AgAl$_{3}$ [#12], Ge at the Al position (GeAl) (next to 4 Ag and 8 Al), site fraction 1/27 / PET-OMat-S (machine-learned potential) / substitutional energy 0.36 eV
Li$_{4}$BaP$_{2}$ [#141] / DFT-PBEsol / a-axis lattice constant 4.611 Å / unit-cell edge length c 32.25 Å / mass density 2.200 g/cm³ / average nearest-neighbor distance 2.499 Å / minimum nearest-neighbour distance 2.318 Å
ordered W$_{0.5}$Mo$_{0.5}$S$_{0.5}$Te$_{1.5}$ [#156], neutral vacancy on the Mo sublattice (VMo), 24-atom simulation cell, with respect to the elemental phases / DFT-r2SCAN (remark: doubtful: it includes the strain energy of another functional's geometry) / energy of formation 3.86 eV
Ag$_{2}$GeS$_{3}$(1 0 0) slab [#36], 5.8 Å thick film / DFT-PBEsol / E$_{vac}$ − E$_{VBM}$ 5.70 eV
FeB-type titanium monosilicide(0 0 1) slab, 7.4 Å thick film / DFT-PBE (remark: doubtful: it includes the strain energy of another functional's geometry) / surface energy per unit area 2.42 J/m²
WMoS4 [C2/m], sheet, 2 layers / PBE+D3(BJ) / E$_{vac}$ − E$_{CBM}$ 4.14 eV
B2 AlNi(1 1 0) slab [#221], 10.2 Å thick film / DFT (LDA) / work function φ 4.79 eV; vs observed: work function 4.8 eV (single crystal, (110) face)
Y$_{2}$AuCuSb$_{4}$ [#115], neutral Au-on-Sb antisite (AuSb) (site 3 of 3), 32-atom simulation cell / DFT-PBEsol / mean outward NN displacement Δr around the defect -0.178 Å / maximum atomic displacement in the host lattice 0.198 Å
Mo$_{2}$Re(1 0 0) slab [#69], 7.8 Å thick film / DFT-PBEsol / average nearest-neighbor distance 2.563 Å / slab thickness d between the centres of the outermost atoms 6.040 Å / minimum nearest-neighbour distance 2.477 Å
rock-salt PbSe [Fm-3m], (110) surface, 8.6 Å film / DFT-PBEsol / surface energy per unit area 0.36 J/m²
ordered KAl$_{0.5}$In$_{0.5}$Te$_{2}$ [#121] / HSEsol / calculated energy band gap 1.97 eV
TiNbAlC(10-10) slab [#164], 13.3 Å thick film / PET-OMat-S (machine-learned potential) / surface energy per unit area 2.56 J/m²
IrNiGe2 [P21/m] / DFT-PBEsol / V/N 14.5 Å³ per atom
ordered PtSe$_{0.25}$S$_{1.75}$, sheet / DFT-PBEsol (remark: doubtful) / E$_{vac}$ − E$_{VBM}$ 6.45 eV
Ga2S2Te [I41md], Sn substituting for Ga, 1 in 12 / DFT-PBEsol / cell spin magnetic moment 1 Bohr magnetons / maximum local spin moment 0.179 Bohr magnetons
Sr$_{2}$MgB$_{2}$O$_{6}$ [#12] / PBE0@PBE / calculated lowest direct band-gap energy E$_{dir}$ 7.420 eV; vs observed: optical gap 7.21 eV (single crystal, UV cut-off edge in transmission)
K2PdCl4 [P4/mmm], Sr substituting for K, 1 in 8 / DFT (LDA) (remark: doubtful) / cell spin magnetic moment 0.009 Bohr magnetons / maximum local spin moment 0.001 Bohr magnetons
ordered AlSe$_{0.25}$S$_{0.75}$ [#156] / PBE+D3(BJ) / a-axis lattice constant 3.588 Å / unit-cell edge length c 15.89 Å
ordered GaSe$_{0.25}$S$_{0.75}$ [#8] / r2SCAN+D3(BJ) / a-axis lattice constant 15.77 Å / lattice parameter b 3.631 Å / unit-cell edge length c 6.283 Å / mass density 4.230 g/cm³ / average nearest-neighbor distance 2.347 Å / lattice parameter β (conventional cell) 97.55 °
In3Al3P2Sb4 [P3m1], Se substituting for P (next to 4 In), 1 in 6 / DFT-PBE / a-axis lattice constant 4.411 Å / unit-cell edge length c 21.59 Å / mean dopant-site bond length (CN = 4) 2.810 Å / ΔV$_{atom}$/V$_{atom}$ 1.539 %
ordered Na$_{0.5}$Li$_{0.5}$AlO$_{2}$ [#20] / DFT-r2SCAN / longitudinal sound velocity v$_{l}$ (polycrystalline) 7.531 km/s / transverse acoustic velocity v$_{T}$ in polycrystalline form 4.156 km/s / elastic-constant Debye temperature T$_{D}$ 610.8 K
NbWCN [#156], Hf at the W position (HfW), site fraction 1/9 / DFT-PBEsol / density of states N(E) averaged over approximately E$_{F}$ ± 0.4 eV 0.316 states/eV per atom
ordered Na$_{2}$Si$_{0.5}$Ge$_{0.5}$O$_{3}$ [#8] / DFT-HSE06 / calculated largest energy gap near the Fermi level 5.330 eV / calculated electronic gap between occupied and empty levels 5.330 eV
β-silicon nitride [#176] / WC / calculated energy band gap 4.12 eV; vs observed: Si3N4 (amorphous): band gap 5.0 eV (298 K)
ordered Sb$_{2}$Se$_{1.5}$Te$_{1.5}$ [#12], Ge at the Sb position (GeSb) (site 2 of 2), 25% Ge substitution / rev-vdW-DF2 / a-axis lattice constant 19.70 Å / lattice parameter b 4.112 Å / unit-cell edge length c 7.092 Å / mean dopant-site bond length (CN = 6) 2.908 Å / ΔV$_{atom}$/V$_{atom}$ -4.747 %
HfSnZr2O6S2 [Fmm2], Cu substituting for Zr, 1 in 4 / DFT-HSE06 (remark: doubtful) / calculated largest energy gap near the Fermi level 2.604 eV
cubic perovskite strontium stannate / PET-MAD-S 1.6 (machine-learned potential) / V/N 13.4 Å³ per atom; vs observed: SrSnO3 (Pnma): volume 13.07 Å³/atom (diffraction)
ordered W$_{0.5}$Mo$_{0.5}$Se$_{2}$ [#187], Sb at the W position (SbW), (0001)-oriented, in-plane biaxial strain of +2.4%, 1 of 4 sites doped / DFT-PBE / calculated electronic gap between occupied and empty levels 0.000 eV
calcium oxide, (001) film, ≈14 Å thick, Ca → Mg substitution at the outermost Ca sites / DFT-HSE06 / E$_{vac}$ − E$_{VBM}$ 6.63 eV
Sc5Al3N8 [Cmm2], neutral Sc vacancy (site 3 of 4), 32-atom cell / DFT-PBEsol (remark: doubtful) / cell spin magnetic moment 0.947 Bohr magnetons
ordered In$_{0.6}$Al$_{0.4}$P$_{0.4}$As$_{0.6}$ [#8], neutral vacancy on the As sublattice (VAs) (site 2 of 3), 30-atom simulation cell / r2SCAN+D4 / calculated largest energy gap near the Fermi level 0.380 eV / calculated electronic gap between occupied and empty levels 0.000 eV
Al3PAs2 [P3m1], (11-20) surface, 9.9 Å film / PET-OMAD-S (machine-learned potential) / surface energy per unit area 0.85 J/m²